{"formula": "HfZrSSe3", "sg": "P2/m", "case": "neutral Hf_i, 24-site supercell", "xc": "HSE06+D3(BJ)", "calculated widest gap near the Fermi level [eV]": 0.204, "calculated gap between filled and empty levels [eV]": 0.000}
{"formula": "yttrium gallium aluminum nitride YGaAl6N8", "sg": "P-42m", "case": "neutral V_Al (site 2 of 3), 32-site supercell", "xc": "DD-RSH-CAM", "calculated widest gap near the Fermi level [eV]": 0.954, "calculated gap between filled and empty levels [eV]": 0.000, "net spin moment of the cell [μB]": 3, "largest spin moment on one atom [μB]": 0.566}
{"formula": "Hf2ZrS4Se2", "sg": "P3m1", "xc": "CAM-B3LYP", "calculated widest gap near the Fermi level [eV]": 3.869, "calculated gap between filled and empty levels [eV]": 3.869}
{"formula": "lithium thallium aluminum selenide Li2TlAlSe4", "sg": "I-4", "case": "neutral V_Tl, 40-site supercell", "xc": "r2SCAN0", "remark": "doubtful", "calculated widest gap near the Fermi level [eV]": 1.892}
{"formula": "strontium indium iodide SrIn2I4", "sg": "C2/m", "case": "Se_I (3-fold site), 1-in-20 replacement", "xc": "HSE06", "calculated widest gap near the Fermi level [eV]": 1.843, "net spin moment of the cell [μB]": 1, "largest spin moment on one atom [μB]": 0.149}
{"formula": "HfV2WO10", "sg": "P4", "xc": "DD-RSH-CAM", "calculated widest gap near the Fermi level [eV]": 3.492, "calculated gap between filled and empty levels [eV]": 3.492}
{"formula": "CsP2H3O6", "sg": "P-1", "case": "Si_P (site 2 of 2), 1-in-4 replacement", "xc": "PBEsol", "calculated widest gap near the Fermi level [eV]": 4.418, "calculated gap between filled and empty levels [eV]": 0.652}
{"formula": "gallium aluminum sulfide GaAlS3", "sg": "R32", "case": "P_S (site 1 of 2), 1-in-24 replacement", "xc": "HSE06+SOC", "calculated widest gap near the Fermi level [eV]": 1.119, "calculated gap between filled and empty levels [eV]": 1.119, "net spin moment of the cell [μB]": 1, "largest spin moment on one atom [μB]": 0.294, "largest orbital moment on one atom, in size [μB]": 0.002}
{"formula": "pyrite-type GeN2", "sg": "Pa-3", "case": "Re substituting for Ge, 1 in 8", "xc": "DD-PBE0", "remark": "doubtful", "calculated widest gap near the Fermi level [eV]": 1.129}
{"formula": "CdHg3S3Se", "sg": "R3m", "case": "Bi substituting for Hg (next to 1 S and 3 Se), 1 in 12", "xc": "HSE06", "calculated widest gap near the Fermi level [eV]": 0.522, "calculated gap between filled and empty levels [eV]": 0.000}
{"formula": "spinel CdIn2O4", "sg": "Fd-3m", "case": "Ga_In, 1-in-16 replacement", "xc": "PBEsol", "calculated widest gap near the Fermi level [eV]": 0.967, "calculated gap between filled and empty levels [eV]": 0.967}
{"formula": "Bi3SbSe3", "sg": "P21/m", "case": "Mg substituting for Bi (next to 1 Sb and 5 Se), 1 in 12", "xc": "LDA", "remark": "doubtful: the cells may differ in a second way, such as a distortion that only some of them made, so their differences needn't come from the stated change", "calculated widest gap near the Fermi level [eV]": 0.440, "calculated gap between filled and empty levels [eV]": 0.000}
{"formula": "Ag5PS4Cl2", "sg": "Cm", "xc": "WC", "calculated widest gap near the Fermi level [eV]": 1.258, "calculated gap between filled and empty levels [eV]": 1.258, "lab value": "Ag5PS4Cl2 (Amm2): optical gap 2.71 eV (at room temperature, by diffuse reflectance)"}
{"formula": "CuBC4N4", "sg": "P-43m", "case": "Ga substituting for N, 1 in 16", "xc": "PBEsol+SOC", "remark": "doubtful", "calculated widest gap near the Fermi level [eV]": 1.638}
{"formula": "YSc2N3", "sg": "Cmcm", "case": "As substituting for N (next to 2 Sc and 3 Y), 1 in 18", "xc": "RS-DDH", "calculated widest gap near the Fermi level [eV]": 2.171, "calculated gap between filled and empty levels [eV]": 2.171}
{"formula": "Cu2Al2SSe3", "sg": "C2", "xc": "LDA", "calculated widest gap near the Fermi level [eV]": 1.290, "calculated gap between filled and empty levels [eV]": 1.290}